Relaxed structures from a DFT study of Ca on Ti's site in TiO2 (P42/mnm)

They can include metastable forms and reference structures, such as a clean host or a free molecule. Learned potentials proposed many of the starting structures, and made any amorphous part.

A periodic cell (CaO52Ti25), relaxed in r2SCAN with forces of up to 0.21 eV/Å left:
78
Lattice="9.1927 0 -2.9531 0 4.5963 -8.8593 4.5963 9.1927 0" pbc="T T T"
Ti 7.012 6.838 -10.368
O 10.107 8.295 -10.323
O 8.277 10.017 -10.329
Ti 11.471 11.459 -10.346
O 10.034 12.881 -10.268
O 8.273 5.494 -10.246
Ca 4.874 13.478 -8.987
Ti 9.177 4.622 -8.878
O 5.965 6.037 -8.852
O 10.573 6.021 -8.85
O 3.248 7.839 -8.853
Ti 4.681 9.279 -8.928
O 12.332 12.404 -8.85
Ti 4.592 4.709 -8.835
O 1.514 6.089 -8.841
O 7.801 7.79 -8.84
Ti 9.259 9.101 -8.804
O 10.556 10.576 -8.841
O 6.016 10.682 -8.832
O 7.674 12.545 -8.824
O 12.863 10.118 -7.453
O 5.459 3.719 -7.384
Ti 11.432 6.834 -7.362
Ti 2.347 6.931 -7.379
Ti 6.881 6.886 -7.41
O 5.509 8.316 -7.415
O 3.704 10.133 -7.401
O 8.309 10.102 -7.394
Ti 11.415 11.573 -7.428
O 3.714 5.531 -7.319
O 8.258 5.511 -7.345
O 10.078 8.288 -7.346
Ti 6.915 11.49 -7.266
O 0.982 3.594 -7.052
Ti 4.566 9.138 -6.002
O 7.754 3.217 -5.925
Ti 9.135 4.583 -5.925
O 6.007 6.03 -5.881
O 10.538 5.982 -5.909
O 3.196 7.821 -5.88
O 7.794 7.832 -5.913
O 12.303 7.809 -5.931
Ti 9.189 9.316 -5.868
O 6.044 10.537 -5.86
O 10.547 10.639 -5.899
O 3.274 3.153 -5.813
Ti 4.612 4.585 -5.835
O 12.887 10.085 -4.607
Ti 6.957 7.003 -4.515
O 5.499 8.318 -4.52
Ti 2.21 2.249 -4.376
Ti 7.008 2.208 -4.444
O 10.081 3.696 -4.445
O 3.683 5.507 -4.414
O 8.207 5.479 -4.373
Ti 11.448 6.919 -4.431
O 10.07 8.308 -4.445
O 8.294 10.084 -4.379
O 0.877 3.659 -4.348
O 5.553 3.812 -4.349
Ti 4.479 9.232 -3.142
O 6.031 1.391 -2.954
O 7.846 3.134 -2.96
O 3.196 3.2 -2.953
Ti 9.228 4.572 -2.993
O 12.214 7.729 -2.951
O 7.877 7.776 -2.951
O 1.414 1.313 -2.897
Ti 4.485 4.503 -2.933
O 10.514 5.968 -2.943
Ti 9.25 9.186 -2.925
O 5.776 6.391 -2.78
O 5.452 7.633 -2.052
O 3.72 0.937 -1.482
O 5.548 3.787 -1.504
O 3.65 5.501 -1.457
Ti 2.312 2.313 -1.403
Ti 7.201 6.877 -1.395

A periodic cell (CaO128Ti63), relaxed in r2SCAN:
192
Lattice="-9.1927 -9.1927 0 9.1927 -9.1927 0 0 -9.1927 11.8124" pbc="T T T"
O 3.218 -15.161 0.007
Ti -0.009 -13.799 0.003
O 5.932 -12.422 0.007
O -1.403 -10.595 -0.001
O -6.102 -10.474 0.029
Ti 4.585 -9.188 0.008
Ti -4.572 -9.125 0.021
O -3.201 -7.777 0.014
O -7.697 -7.713 0.007
O -1.392 -5.986 0.001
O 3.209 -6.004 0.005
Ti 0.052 -4.537 0.001
O 1.417 -3.143 0.018
Ti -4.476 -13.922 0.056
Ti 2.306 -11.485 1.448
Ti -2.194 -16.222 1.457
Ti 2.293 -16.076 1.476
O -3.668 -14.735 1.508
O 0.902 -14.674 1.49
O -5.452 -12.915 1.464
O -0.912 -12.906 1.473
O 3.677 -12.89 1.488
Ti -2.31 -11.499 1.477
Ti 6.876 -11.495 1.469
O -3.715 -10.101 1.462
O 0.894 -10.087 1.456
O 5.462 -10.101 1.488
O -5.49 -8.284 1.508
O -0.914 -8.282 1.456
O 3.693 -8.288 1.473
Ti 2.292 -6.894 1.481
Ti -2.279 -6.846 1.498
O -3.701 -5.497 1.484
O 0.894 -5.488 1.473
O -0.887 -3.679 1.495
O -0.89 -17.511 1.566
Ti -6.881 -11.561 1.584
O -8.192 -10.227 1.813
Ti 4.599 -13.801 2.943
O 1.382 -12.387 2.94
O -1.408 -10.592 2.936
O 3.182 -10.588 2.95
Ti -0.024 -9.172 2.891
O -3.203 -7.788 2.948
O 1.391 -7.796 2.943
Ti -0.002 -18.39 2.953
O -3.192 -16.999 2.975
O 1.39 -16.959 2.98
O -1.385 -15.192 2.96
O 3.202 -15.173 2.986
Ti -4.603 -13.791 2.966
Ti -0.02 -13.801 2.959
O -7.74 -12.477 3.016
O -3.202 -12.396 2.955
O 5.973 -12.41 2.982
O -5.922 -10.653 3.012
O 7.753 -10.598 2.979
Ti -4.603 -9.216 2.967
Ti 4.602 -9.184 2.963
O -1.409 -5.98 2.963
O 3.189 -5.995 2.952
Ti -0.01 -4.608 2.963
O 3.673 -17.496 4.435
Ti -2.272 -16.063 4.405
Ti 2.288 -16.083 4.429
O -3.688 -14.703 4.44
O 0.9 -14.662 4.449
O -5.492 -12.92 4.449
O -0.894 -12.878 4.443
O 3.672 -12.876 4.43
O 8.292 -12.893 4.442
Ti -2.3 -11.49 4.434
Ti 2.263 -11.516 4.362
Ti 6.889 -11.5 4.423
O -3.686 -10.074 4.446
O 0.889 -10.101 4.378
O 5.484 -10.091 4.439
O -0.92 -8.285 4.384
O 3.696 -8.288 4.435
Ti -2.351 -6.905 4.436
Ti 2.291 -6.894 4.441
O 0.881 -5.517 4.443
O 0.918 -19.3 4.51
O -0.91 -17.483 4.485
O 5.472 -14.68 4.456
Ti -6.912 -11.487 4.487
Ti -0.003 -9.221 5.796
O -1.405 -19.794 5.919
Ti -0.006 -18.38 5.904
Ti 4.569 -18.389 5.911
Ti -4.56 -18.346 5.902
O -3.197 -16.974 5.908
O 5.966 -16.979 5.904
O 1.371 -16.947 5.938
O -6.003 -15.212 5.92
O -1.376 -15.182 5.932
O 3.188 -15.17 5.924
O 7.774 -15.188 5.902
Ti -4.615 -13.808 5.904
Ti 0.016 -13.763 5.927
Ti 4.537 -13.737 5.896
O -7.794 -12.417 5.931
O -3.218 -12.398 5.887
O 1.409 -12.358 5.919
O 5.961 -12.385 5.931
O -5.988 -10.609 5.931
O -1.416 -10.593 5.895
O 3.215 -10.569 5.878
O 1.385 -7.802 5.886
Ti -0.012 -4.619 5.913
Ti 2.379 -11.381 7.285
O 0.912 -10.07 7.263
O -0.934 -8.291 7.29
O -0.906 -22.089 7.387
Ti -2.295 -20.684 7.378
Ti 2.291 -20.697 7.408
O -3.677 -19.268 7.377
O 0.901 -19.284 7.405
O -5.497 -17.502 7.388
O -0.919 -17.485 7.407
O 3.664 -17.478 7.382
Ti -6.916 -16.133 7.401
Ti -2.318 -16.099 7.355
Ti 2.286 -16.057 7.39
Ti 6.839 -16.043 7.37
O -8.313 -14.722 7.394
O -3.696 -14.708 7.386
O 5.481 -14.678 7.363
O -5.509 -12.904 7.382
O -0.922 -12.872 7.388
O 3.63 -12.893 7.431
Ti -2.363 -11.499 7.381
O -3.736 -10.09 7.379
O 0.941 -14.572 7.46
Ti -0.114 -9.162 8.666
Ti -0.006 -18.379 8.843
O 5.972 -16.991 8.831
O -6.009 -15.2 8.828
O 7.781 -15.191 8.832
Ti -4.619 -13.82 8.849
O -3.236 -12.42 8.833
O -1.493 -10.577 8.819
Ti -0.013 -23.001 8.859
O -3.211 -21.592 8.865
O 1.383 -21.592 8.864
O -1.406 -19.787 8.874
O 3.182 -19.788 8.864
Ti -4.55 -18.37 8.866
Ti 4.57 -18.362 8.857
O -7.784 -17.075 8.882
O -3.184 -16.988 8.868
O 1.371 -16.953 8.869
O -1.407 -15.178 8.87
O 3.221 -15.202 8.873
Ti -0.157 -13.82 8.883
Ti 4.657 -13.841 8.866
O 3.273 -10.613 8.855
O 1.176 -11.999 9.018
O 0.854 -10.765 9.751
O 8.309 -17.523 10.154
O 0.899 -23.885 10.325
O -0.912 -22.101 10.342
O 3.674 -22.093 10.323
Ti -2.295 -20.691 10.343
Ti 2.287 -20.697 10.328
O 0.898 -19.282 10.334
O 5.444 -19.293 10.323
O -5.471 -17.471 10.331
O -0.916 -17.481 10.337
O 3.678 -17.478 10.345
Ti 7.003 -16.207 10.318
Ti 2.294 -16.068 10.336
O -3.705 -14.703 10.331
O 5.528 -14.727 10.328
O 0.928 -14.601 10.315
O 3.728 -12.955 10.347
Ti -2.37 -11.485 10.345
O -3.718 -19.302 10.372
Ti -6.895 -16.083 10.36
Ti -2.305 -16.082 10.376
O -0.951 -12.891 10.367
Ti 2.613 -11.53 10.413
Ca 0.296 -9.53 11.696
O -1.364 -24.437 11.801
Ti 4.577 -22.977 11.802
O -3.19 -21.609 11.811
O 1.387 -21.588 11.809
O 7.646 -19.87 11.805
O 3.19 -19.789 11.806
Ti 0.002 -18.384 11.78
O 1.379 -16.967 11.803
O 6.029 -17.038 11.797

A periodic cell (CaO52Ti25), relaxed in HSE06:
78
Lattice="9.1927 0 -2.9531 0 4.5963 -8.8593 4.5963 9.1927 0" pbc="T T T"
Ti 7.027 6.831 -10.37
O 10.098 8.293 -10.316
O 8.279 10.019 -10.331
Ti 11.474 11.454 -10.35
O 10.042 12.896 -10.275
O 8.272 5.498 -10.217
Ca 4.831 13.504 -8.971
Ti 9.193 4.617 -8.88
O 3.234 7.833 -8.853
Ti 4.687 9.295 -8.941
Ti 4.597 4.714 -8.839
O 5.97 6.038 -8.845
O 10.586 6.021 -8.844
O 1.523 6.085 -8.846
O 7.787 7.789 -8.837
Ti 9.257 9.098 -8.801
O 10.557 10.588 -8.837
O 6.022 10.678 -8.822
O 12.328 12.389 -8.847
O 7.695 12.521 -8.825
O 12.867 10.103 -7.454
O 5.459 3.728 -7.377
Ti 11.43 6.83 -7.355
Ti 2.349 6.93 -7.381
Ti 6.881 6.875 -7.415
O 5.499 8.319 -7.418
O 10.073 8.295 -7.357
O 3.705 10.121 -7.397
O 8.316 10.093 -7.383
Ti 11.402 11.594 -7.435
O 3.718 5.526 -7.33
O 8.267 5.5 -7.34
Ti 6.912 11.491 -7.264
O 0.979 3.603 -7.064
Ti 4.564 9.118 -6.017
O 7.745 3.21 -5.92
Ti 9.129 4.579 -5.928
O 6.014 6.04 -5.884
O 10.545 5.985 -5.91
O 3.195 7.809 -5.888
O 7.79 7.821 -5.907
O 12.304 7.799 -5.932
Ti 9.2 9.331 -5.869
O 6.048 10.553 -5.862
O 10.553 10.641 -5.897
O 3.26 3.155 -5.819
Ti 4.602 4.587 -5.822
O 12.888 10.087 -4.622
Ti 6.968 7.008 -4.527
O 5.494 8.328 -4.526
Ti 2.199 2.24 -4.375
Ti 7.022 2.197 -4.442
O 10.071 3.7 -4.436
O 5.526 3.821 -4.356
O 3.681 5.507 -4.415
O 8.221 5.471 -4.37
Ti 11.441 6.922 -4.43
O 10.075 8.317 -4.443
O 8.305 10.082 -4.385
O 0.869 3.665 -4.345
Ti 4.467 9.239 -3.166
O 6.04 1.393 -2.951
O 7.836 3.127 -2.956
O 3.189 3.194 -2.953
Ti 9.234 4.574 -2.993
O 12.218 7.7 -2.952
O 7.884 7.773 -2.956
O 1.419 1.324 -2.907
Ti 4.463 4.485 -2.933
O 10.517 5.965 -2.942
Ti 9.25 9.185 -2.929
O 5.786 6.435 -2.762
O 5.476 7.644 -2.048
O 3.726 0.929 -1.48
O 5.524 3.797 -1.504
O 3.654 5.499 -1.459
Ti 2.31 2.311 -1.386
Ti 7.214 6.876 -1.393

A periodic cell (CaO52Ti25), relaxed in DD-RSH-CAM with forces of up to 0.14 eV/Å left:
78
Lattice="9.1927 0 -2.9531 0 4.5963 -8.8593 4.5963 9.1927 0" pbc="T T T"
Ti 7.022 6.83 -10.362
O 10.091 8.296 -10.313
O 8.286 10.026 -10.333
Ti 11.47 11.447 -10.349
O 10.05 12.904 -10.284
O 8.267 5.508 -10.176
Ca 4.779 13.548 -8.952
Ti 9.202 4.61 -8.857
O 3.236 7.832 -8.859
Ti 4.68 9.29 -8.935
O 12.327 12.379 -8.851
Ti 4.607 4.709 -8.842
O 5.978 6.039 -8.839
O 10.593 6.023 -8.847
O 1.532 6.085 -8.844
O 7.789 7.789 -8.834
Ti 9.244 9.111 -8.801
O 10.556 10.588 -8.837
O 6.033 10.67 -8.826
O 7.722 12.497 -8.827
O 12.87 10.092 -7.458
O 5.467 3.734 -7.375
Ti 11.438 6.844 -7.361
Ti 2.35 6.93 -7.386
Ti 6.885 6.879 -7.406
O 5.499 8.321 -7.421
O 10.071 8.299 -7.363
O 3.707 10.114 -7.4
O 8.318 10.091 -7.374
Ti 11.403 11.59 -7.434
O 3.724 5.521 -7.337
O 8.271 5.5 -7.33
Ti 6.901 11.501 -7.268
O 0.98 3.608 -7.064
Ti 4.569 9.122 -6.017
O 7.745 3.21 -5.925
Ti 9.133 4.579 -5.917
O 6.021 6.048 -5.878
O 10.549 5.986 -5.919
O 3.198 7.808 -5.897
O 7.789 7.82 -5.901
O 12.306 7.792 -5.931
Ti 9.205 9.323 -5.874
O 6.047 10.561 -5.865
O 10.553 10.64 -5.901
O 3.254 3.161 -5.827
Ti 4.601 4.594 -5.825
O 12.874 10.096 -4.654
Ti 6.97 7.017 -4.519
O 5.493 8.332 -4.532
Ti 2.21 2.239 -4.386
Ti 7.012 2.207 -4.448
O 10.069 3.696 -4.43
O 5.507 3.816 -4.359
O 3.675 5.501 -4.416
O 8.225 5.478 -4.374
Ti 11.431 6.908 -4.429
O 10.08 8.322 -4.441
O 8.308 10.079 -4.391
O 0.868 3.664 -4.338
Ti 4.468 9.233 -3.162
O 6.05 1.389 -2.952
O 7.835 3.121 -2.955
O 3.18 3.185 -2.951
Ti 9.229 4.571 -2.991
O 12.213 7.674 -2.954
O 1.417 1.338 -2.92
Ti 4.444 4.477 -2.938
O 10.515 5.955 -2.945
O 7.891 7.767 -2.949
Ti 9.244 9.188 -2.932
O 5.795 6.45 -2.756
O 5.497 7.657 -2.043
O 3.731 0.923 -1.475
O 5.505 3.798 -1.511
O 3.658 5.489 -1.467
Ti 2.309 2.303 -1.386
Ti 7.207 6.87 -1.389
